Crystal & Symmetry & Case & observed & Functional & Result \\
\hline
Cs$_3$MoO$_4$ & Pnma & - & - & r²SCAN+U & density 4.71 g/cm3; ΔE vs. competing phases 37 meV/atom \\
Be$_2$SeS & P$\bar{4}$2c & - & - & DFT-r2SCAN & κ$_{ph}$,a (300 K, r2SCAN BTE) 53.28 W/m-K; b-axis κ$_l$ at room temperature obtained by solving the BTE with the r²SCAN functional 53.28 W/m-K; κ$_L$,c(300 K) from DFT (r2SCAN) + phonon BTE 51.44 W/m-K; phonon mean free path at 50% cumulative lattice thermal conductivity at room temperature (BTE, r2SCAN) 359.0 nm; isotopically pure average lattice thermal conductivity at room temperature (r2SCAN, BTE) 62.90 W/m-K; τ$_{4ph}$⁻¹/τ$_{tot}$⁻¹ for heat-carrying modes (r2SCAN-BTE, T = 300 K) 3.4 % \\
wurtzite AlSb & P6$_3$mc & - & AlSb (F-43m): volume 28.86 Å³/atom (diffraction) & r²SCAN+rVV10, at 300 K with vibrations & r2SCAN volume at room temperature including vibrational effects 29.34 Å³ per atom \\
AlSi8As & Pmn21 & - & - & r²SCAN+rVV10 & κ$_{ph}$,a (300 K, r2SCAN BTE) 66.90 W/m-K; b-axis κ$_l$ at room temperature obtained by solving the BTE with the r²SCAN functional 33.84 W/m-K; κ$_L$,c(300 K) from DFT (r2SCAN) + phonon BTE 45.88 W/m-K; phonon mean free path at 50% cumulative lattice thermal conductivity at room temperature (BTE, r2SCAN) 390.7 nm; isotopically pure average lattice thermal conductivity at room temperature (r2SCAN, BTE) 50.20 W/m-K; τ$_{4ph}$⁻¹/τ$_{tot}$⁻¹ for heat-carrying modes (r2SCAN-BTE, T = 300 K) 6.1 % \\
PtGeS & P2$_1$3 & - & - & G0W0 with spin-orbit coupling & calculated band-gap energy 1.52 eV \\
CaAg$_7$Al$_5$ & Imm2 & - & - & r²SCAN, for the best-conducting or the mean polarisation & ħω_p of the lowest plasmon (most conductive polarisation or polarisation average) 8.77 eV \\
Pb$_3$InTe$_4$ & Fm$\bar{3}$m & - & - & r²SCAN+rVV10 & density 7.72 g/cm3; ΔE vs. competing phases 33 meV/atom; cohesive energy per atom 3.17 eV atom⁻¹ \\
V$_7$Fe$_{17}$Ga$_4$Al$_4$ & I4mm & - & - & DFT-r2SCAN & maximum atomic magnetic moment μ$_{max}$ 2.75 μB; saturation magnetization 0.00 T; modulus of the electron spin polarization P(E$_F$) 0.00 % \\
ZnGa$_2$GeN$_4$ & Pmn2$_1$ & temperature: 300 & - & DFT-HSE06 & highest principal lattice thermal conductivity at room temperature from the Peierls–Boltzmann equation with the HSE06 hybrid functional 95.09 W/m-K; isotropic average of κ$_l$ at room temperature in the absence of isotopic disorder (HSE06 Boltzmann transport calculation) 100.51 W/m-K; four-phonon scattering fraction for heat-carrying phonons at room temperature (BTE, HSE06) 3.4 %; phonon MFP at 50% of cumulative κ$_L$ at room temperature from the HSE06 Boltzmann transport equation 607.2 nm; κ$_L$ along a at room temperature (HSE06, BTE) 90.41 W/m-K; κ$_{lat}$ along the b axis at room temperature from the phonon Boltzmann equation in HSE06 90.86 W/m-K \\
RuO$_2$ & Pa$\bar{3}$ & - & RuO2 (P42/mnm): cohesive energy 5.02 eV per atom (heats of formation); RuO2 (rutile, P42/mnm): density 6.97 g/cm³ & DFT-r2SCAN & density 7.76 g/cm3; ΔE vs. competing phases 74 meV/atom; cohesive energy per atom 5.11 eV atom⁻¹; DOS at the Fermi level 0.41 per eV per atom \\
(010)-oriented Dy$_3$Er$_3$Pb$_2$B$_2$ surface & Pmmm & - & - & DFT-r2SCAN & surface formation energy 1.14 J m-2 \\
MnGaO$_3$ & Pmma & - & - & DFT-HSE06 & E$_f$ -1.93 eV atom⁻¹ \\